Simulation summary

Task: estimate the hybrid DFT (HSE06) result for the (100) surface of CeCuOTe (space group P4/nmm) (4.0 Å film).
Answer: ionisation energy 3.9 eV

Q: What does DFT (r2SCAN) give for Si<sub>3</sub>Ge<sub>2</sub>Sn(100) (space group I-4m2, No. 119) (4.0 Å thick hydrogen-passivated film)?
A: The surface formation energy with respect to the bulk and H<sub>2</sub> molecules is 0.231 J/m2.

Q: What does hybrid DFT (HSE06) give for the (010) surface of WIrRh (space group P21/m) (8.7 Å film) (remark: doubtful: it includes the strain energy of another functional's geometry)?
A: The E<sub>surf</sub> is 2.9 J/m2.

Task: estimate the r²SCAN+SOC result for the point defect Pb<sub>W</sub> in hexagonal tungsten carbide (on 1 of 18 sublattice sites).
Answer: energy of substitution 8.1 eV

Task: estimate the HSE12 result for InSnBr<sub>3</sub> (space group R3c, No. 161).
Answer: theoretical largest spacing between adjacent energy levels near the Fermi level 2.301 eV and theoretical energy gap between occupied and unoccupied states 2.301 eV

Experimentally, ZrRhSn (P-62c) has a = 7.342, c = 7.218 Å (X-ray diffraction).
Q: What does DFT (r2SCAN) give for ZrRhSn (space group P-62c)?
A: The cell parameter a is 7.353 Å and the c-axis lattice parameter is 7.296 Å.

Task: estimate the WC result for the (100) surface of Pb2SeTe (space group Pmn21) (4.5 Å film).
Answer: CBM depth below vacuum 3.5 eV

Q: What does AM05 give for the (0001) surface of Ta2Mo3 (space group R-3m) (4.6 Å film) (remark: doubtful: it includes the strain energy of another functional's geometry)?
A: The E<sub>surf</sub> is 3.7 J/m2.